C6H8N4S (C2/c): theory against experiment

Volume
- lab: 9.95 Å³/atom (293 K, diffraction)
- calculated, r2SCAN+rVV10: 9.33 Å³/atom